HSE06 hybrid DFT run on Pb6CdS7 [I4/mmm], -1% biaxial strain in the (001) plane finished: calculated band gap = 1.18 eV
TASK run on rhombohedral Pb4N2HBr [R-3m] finished: calculated band gap = 0.00 eV
HSE06 hybrid DFT run on cubic Sr3ZnO4 [Pm-3m] finished: calculated band gap = 1.33 eV
optB88-vdW run on rhombohedral Sn3Ge3C2 [R3m] finished: calculated band gap = 0.00 eV
vdW-DF3-opt2 run on trigonal HfZrPtS6 [P3m1] finished: calculated band gap = 0.45 eV
r2SCAN50 run on monoclinic KSc2NbO6 [C2/m] finished: calculated band gap = 8.32 eV
HSE06 hybrid DFT run on Sc6Pd2Ga3Sn [I4mm] finished: calculated band gap = 0.00 eV
PBEsol0 run on orthorhombic BeHg3TeS3 [Amm2] finished: calculated band gap = 1.39 eV
WC run on trigonal Pb3Hg5Te8 [P3m1] finished: calculated band gap = 0.00 eV
r2SCAN-L run on tetragonal SrCu2O2 [I41/amd], under uniaxial strain of +1.5% in the [110] direction finished: calculated band gap = 2.00 eV [measured: unstrained SrCu2O2 (I41/amd): band gap 3.3 eV]
HSE06 hybrid DFT run on Sn3Si5C6Ge2 [P3m1], +1.6% biaxial strain in the (0001) plane finished: calculated band gap = 0.00 eV
rev-vdW-DF2 run on monoclinic ZrNbSn2S8 [Pm] finished: calculated band gap = 0.00 eV
r2SCAN meta-GGA run on zinc-blende CdS [F-43m] finished: calculated band gap = 1.44 eV [measured: band gap 2.4 eV (sphalerite)]
HSE06+D3(BJ) run on cubic HfSe2 [Pa-3] finished: calculated band gap = 0.55 eV [measured: HfSe2 (P-3m1): band gap 1.1 eV]
AM05 run on Fe3Co2Sn3 [R3m], at 3 GPa finished: calculated band gap = 0.00 eV
DSH run on trigonal H2Cd2O3 [P-3m1] finished: calculated band gap = 2.87 eV
OFR2 run on hexagonal Ba2PtCuSb2 [P-6m2] finished: calculated band gap = 0.00 eV
HSE06 hybrid DFT run on ilmenite CdSnO3 [R-3], +1.2% uniaxial strain along [1-100] finished: calculated band gap = 2.79 eV [measured: unstrained CdSnO3 (ilmenite, R-3): band gap 3.07 eV]
GGA-PBEsol run on cubic perovskite TlNiF3, ε_biax = -2% in the (110) plane finished: calculated band gap = 1.04 eV
optB88-vdW run on tetragonal TaV2Mo3 [I4/mmm] finished: calculated band gap = 0.00 eV
HSE06+D3 run on monoclinic N [C2/m] finished: calculated band gap = 9.57 eV [measured: N2 (Pa-3): optical gap 8.5 eV (film, 6 K, VUV absorption)]
GW (G0W0@HSE06) run on B-Ta2O5, ε_biax = -2% in the (100) plane finished: calculated band gap = 4.96 eV [measured: unstrained Ta2O5 (phase not stated): band gap 4.0 eV (approximate)]
HSE06 hybrid DFT run on orthorhombic SrSnO3 [Imma], under 2.5 GPa pressure finished: calculated band gap = 3.68 eV [measured: SrSnO3 (Pnma) at ambient pressure: band gap 4.0 eV (approximate value)]
HSEsol run on tetragonal UAuSb2 [P4/nmm] finished: calculated band gap = 0.00 eV
HSE06 hybrid DFT run on orthorhombic Y8C2BiPb3 [Amm2], ε_biax = +0.8% in the (001) plane finished: calculated band gap = 0.00 eV
mBJ run on orthorhombic PbS [Amm2] finished: calculated band gap = 0.92 eV [measured: PbS (Fm-3m): band gap 0.4 eV (298 K)]
PBE0-1/3 run on tetragonal CuAlS2 [P42/m] finished: calculated band gap = 5.44 eV [measured: CuAlS2 (chalcopyrite, I-42d): band gap 3.5 eV]
DD-r2SCANH run on trigonal NaMgAsI6 [P312] finished: calculated band gap = 3.39 eV
HSE06+D3(BJ) run on 2H-TaS2 [P63/mmc], +0.5% biaxial strain in the (0001) plane finished: calculated band gap = 0.00 eV
GFN1-xTB (tight binding) run on rhombohedral Ge5Si5C4 [R3m], under 4 GPa pressure finished: calculated band gap = 0.00 eV
r2SCAN meta-GGA run on rhombohedral Pb3ZnSTe3 [R3m] finished: calculated band gap = 1.00 eV
GGA-PBEsol run on trigonal Nb10Sn7 [P-31m], lattice parameters set to Nb10Pb7 values finished: calculated band gap = 0.00 eV